Crystal	Symmetry	Case	Theory	Remark	Result	lab value
orthorhombic Sn3O4	Pbam	in the Pb3O4 lattice	r²SCAN	-	theoretical minimum direct band gap 1.886 eV	-
trigonal MgLaCu2Ge2	P-3m1	-	PBEsol	-	V/N 18 Å³/atom	-
SrBe2P2	I4/mmm	-	PBEsol	-	ΔEf -0.7 eV per atom	-
rhombohedral Mo2N	R-3m	-	PET-OMat-S (machine-learned potential)	-	V/N 12 Å³/atom	Mo2N (I41/amd): volume 11.76 Å³/atom (diffraction)
Heusler Co2MnSn	-	-	RPA@PBEsol	doubtful: it includes the strain energy of another functional's geometry	ΔEf -0.2 eV per atom	formation enthalpy -62.41 kJ/mol, or -0.1617 eV/atom (powder, 298 K, high-temperature direct synthesis calorimetry)
rhombohedral Pt	R-3m	-	r²SCAN	-	basal-plane ρλ 3.811 10⁻¹⁶ Ω m²; c-axis resistivity–mean free path product 6.623 10⁻¹⁶ Ω m²; ΔE vs. FCC 43.52 meV atom⁻¹	-
cubic Si	Ia-3	-	PBEsol	-	V/N 18 Å³/atom	volume 18.26 Å³/atom (diffraction)
cubic Ti4Ir3RhSb4	P-43m	-	r²SCAN	-	speed of sound (longitudinal, polycrystalline) 5.160 km/s; transverse sound velocity vt of the polycrystalline aggregate 2.663 km/s; Debye temperature derived from elastic moduli 331.4 K	-
tetragonal MgGeP2	I-42d	-	r²SCAN	-	V/N 22 Å³/atom	-
tetragonal CaAl2Te4	I422	-	PBEsol	-	lowest q = 0 optical phonon frequency ν_opt (minus sign if imaginary) 48.60 cm^-1	-
trigonal Ba2ZnF6	P-3m1	-0.75% uniaxial deformation along [0001]	r²SCAN	-	E_strain 0.222 meV atom⁻¹; σ (uniaxial, tension positive) -0.657 GPa	-
tetragonal AgCu2Cl4	I-4	-	PBEsol	-	theoretical bandgap energy 0.0 eV	-
orthorhombic Ti2MoAlN2	Imm2	at 4 GPa	HSE06	-	density of electronic states g(E) within roughly 0.2 eV on either side of the Fermi level 0.390 states/eV per atom	-
tetragonal RbAg2H2F	I4/mmm	-	HSE06	-	lowest q = 0 optical phonon frequency ν_opt (minus sign if imaginary) -648.2 cm^-1	-
orthorhombic Sc2In3AlN6	Cmmm	-	PBEsol	-	V/N 11 Å³/atom	-
TaNbSSe3	P3m1	-	rVV10	-	lowest q = 0 optical phonon frequency ν_opt (minus sign if imaginary) 16.72 cm^-1	-